GGA-PBE predicts that Bi2O3 in P42/nmc has a V/N of 18 Å3/atom. Experimentally, Bi2O3 (P-421c) has a volume of 16.91 Å³/atom (diffraction).
r2SCAN meta-GGA predicts that trigonal ZrSnB2 in P3m1 has a V/N of 15 Å3/atom.
HSE06 hybrid DFT gives orthorhombic Ba2Sn in Pnma a calculated bandgap energy of 0.4 eV.
r2SCAN meta-GGA predicts that Co2AlB in Fm-3m has a V/N of 9 Å3/atom.